La₂Te₂S (space group R3̄m, rhombohedral) was studied in HSE06+D3, where its computed lowest direct bandgap equals 1.51 eV, its computed fundamental gap including spin–orbit effects equals 1.16 eV, its density equals 5.69 g/cm3 and its formation energy ΔEcp relative to the most competing phases equals 298 meV/atom.
Within HSE, Ruddlesden–Popper Ta₂SrK₂O₇ is found to have a computed lowest direct bandgap of 4.10 eV and a computed fundamental gap including spin–orbit effects of 3.61 eV. In experiments on Ta2SrK2O7 (I4/mmm), the band gap is 3.8 eV (powder, diffuse reflectance).
Within HSE, dysprosium indium selenide (Dy₃InSe₆) (space group Pnnm, orthorhombic) (remark: 4f levels left out) is found to have a computed lowest direct bandgap of 1.38 eV and a computed fundamental gap including spin–orbit effects of 1.33 eV.
Within HSE, Al₄ZnCuCsGe₄S₁₂ (space group I4̄, tetragonal) is found to have a computed lowest direct bandgap of 2.92 eV and a computed fundamental gap including spin–orbit effects of 2.87 eV.